Simulation summary

Cd2 Mg2 Se1 Te3 [R3m] was studied in PET-OMAD-S (machine-learned potential), where its formation energy from the elements equals -0.6 eV per atom.
Within EV93, RbLiMoO4 [I-4] is found to have an average electron effective mass of 2.65 m_0.
In2 S1 Se1 Te1 [Cc] was studied in PBEsol (remark: doubtful), where its harmonic mean of the directional hole effective masses equals 0.354 m_0.
Mg1 Mo1 N2 [P6_3/mmc] (-3% equibiaxial strain in (10-10)) was studied in rSCAN, where its average volume per atom equals 9 Å³ per atom. Measurements on unstrained Mg1 Mo1 N2 (P63/mmc) find a volume of 9.68 Å³/atom (298 K, diffraction).
Ir1 Ta3 [Pm-3n] was studied in PBEsol, where its density of states within about 0.2 eV of the Fermi energy equals 0.442 states/eV per atom, its Hill shear modulus equals 131.2 GPa, its Young's modulus (Voigt–Reuss–Hill average) equals 337.4 GPa, its C11 equals 524.3 GPa, its C12 equals 131.1 GPa and its C44 equals 99.57 GPa.
Within r2SCAN, Br1 I4 In1 K4 [Cm] is found to have a mean separation ⟨d⟩ between bromine and its 6 closest neighbors of 3.407 Å and a mean separation ⟨d⟩ between iodine and its 6 closest neighbors of 3.518 Å.
L10 IrMn [P4/mmm] (+2.25% uniaxial strain along [001], other dimensions held) was studied in PBEsol+SOC, where its calculated band-gap energy equals 0.0 eV.
K1 Na1 Se1 [R-3m] was studied in PBEsol, where its harmonic mean of the directional hole effective masses equals 2.112 m_0.
Within MACE-MPA-0+D3(BJ) (machine-learned potential), CaN2Cl2 [C2/m] (+2.4% biaxial strain in the (001) plane, other dimensions held) (remark: without LO-TO splitting) is found to have a highest phonon wavenumber at q = 0 (without LO–TO splitting) of 2396 cm-1.
Within PBEsol, As2 Ga1 In1 Mg4 N8 [Pm] is found to have an average volume per atom of 12 Å³ per atom.
C2 Ge1 Si1 [P-4m2] (+1% equibiaxial strain in (001)) was studied in RS-DDH, where its calculated band-gap energy equals 2.4 eV.
Hg2 S2 Te3 Zn3 [Imm2] was studied in LDA (remark: doubtful: it includes the strain energy of another functional's geometry), where its formation energy from the elements equals -0.4 eV per atom.
MgYAu2Zn2 [P-3m1] was studied in PBEsol, where its lowest ω_opt(Γ) (< 0 if imaginary) equals 64.54 cm-1, its phonon-limited in-plane resistivity ρab at room temperature equals 18.92 micro-ohm cm, its electron-phonon interaction constant lambda equals 0.593 and its electronic mean free path at room temperature equals 5.560 nm.
beta-nickel monoaluminide (shear strain of +4.5% between the [110] and [001] directions) was studied in PBEsol (remark: without LO-TO splitting), where its highest phonon wavenumber at q = 0 (without LO–TO splitting) equals 336 cm-1.
Pd5Zn2Cu [I4/mmm] was studied in PBEsol, where its B0 equals 179 GPa.
LiAlO2 [I-42d] was studied in r2SCAN (remark: without LO-TO splitting), where its highest phonon wavenumber at q = 0 (without LO–TO splitting) equals 773 cm-1.
Within PBEsol, Mo2 Ta3 [R-3m] (remark: doubtful) is found to have a bare in-plane plasma frequency ωp,ab of 6.257 eV.
MgZn3Se2Te2 [C2] was studied in PBEsol, where its average electron effective mass equals 0.11 m_0.
Mg2 Se1 Te1 [P4/mmm] (shear strain of +1.12% between the [100] and [001] directions) was studied in MACE-MPA-0 (machine-learned potential), where its energy relative to the unstrained structure equals 0.302 meV atom⁻¹ and its tangential stress equals 0.363 GPa.
Within LDA, Ga3 In3 N8 Y2 [P3m1] is found to have a calculated band-gap energy of 0.6 eV.
Mg3 Se4 Zn1 [R-3m] was studied in HSE06, where its calculated smallest valence-to-conduction band gap at the same k-point equals 2.188 eV.
Within r2SCAN, Ba2 Bi1 Na2 Sb1 [P-4m2] (remark: without LO-TO splitting) is found to have a highest phonon wavenumber at q = 0 (without LO–TO splitting) of 146 cm-1.
MgPtAgIn [F-43m] (on the lattice of MgPtCuIn) was studied in PBEsol, where its density of states within about 0.2 eV of the Fermi energy equals 0.275 states/eV per atom, its mean Fermi velocity ⟨vF⟩ equals 12.03 10⁵ m/s, its direction-averaged ωp equals 8.074 eV and its direction-averaged resistivity scaling figure of merit (ρ0λ) equals 9.129 10⁻¹⁶ Ω m².
Cs1 H1 Pd2 [Fd-3m] was studied in r2SCAN, where its calculated smallest valence-to-conduction band gap at the same k-point equals 1.333 eV.
Within PBEsol, Mg3ZnSeTe3 [Cm] (+1.5% biaxial strain in the (100) plane, other dimensions held) (remark: without LO-TO splitting) is found to have a highest phonon wavenumber at q = 0 (without LO–TO splitting) of 277 cm-1.
Within HSE06, Cd1 O4 Zn3 [R-3m] (keeping the MgZn3O4 lattice) is found to have a calculated band-gap energy of 2.3 eV. In experiments on Cd1 O4 Zn3 (alloy, P63mc), the band gap is 2.46 eV (film, near-band-edge luminescence).
Within MS1, InAl5AsSb5 [P3m1] (at 1.5 GPa) is found to have an average volume per atom of 29 Å³ per atom.
Within rigid-ion Morse (force field), B1 quicklime (-1.6% equibiaxial strain in (111)) is found to have an energy relative to the unstrained structure of 4.093 meV atom⁻¹ and an avg. in-plane stress (+ = tension) of -3.068 GPa.
Ag2 Co1 Se4 Sn1 [I-4] was studied in PET-OMat-S (machine-learned potential) (remark: not the ground state), where its lowest ω_opt(Γ) (< 0 if imaginary) equals 39.98 cm-1.
Within AM05, CaRuNiGa2 [I-4m2] is found to have a density of states within about 0.2 eV of the Fermi energy of 0.346 states/eV per atom.
As1 Cu1 Mn1 [P4/nmm] (-2% equibiaxial strain in (001)) was studied in r2SCAN (remark: not the ground state; doubtful: it relaxed to a cell whose proportions differ from the given one's by over 8%), where its density of states within about 0.2 eV of the Fermi energy equals 0.434 states/eV per atom, its near-EF spin polarization equals -27.45 %, its max. atomic spin moment ms equals 4.129 μ_B, its energy relative to the unstrained structure equals 4.588 meV atom⁻¹ and its avg. in-plane stress (+ = tension) equals -2.037 GPa. In the lab, As1 Cu1 Mn1 (tetragonal Cu2Sb type, P4/nmm) shows an ordered moment of 3.6 μB (film, for Mn, 300 K, neutron diffraction).
C1 Si1 Ti1 V1 [P-3m1] was studied in HISS, where its calculated band-gap energy equals 0.0 eV.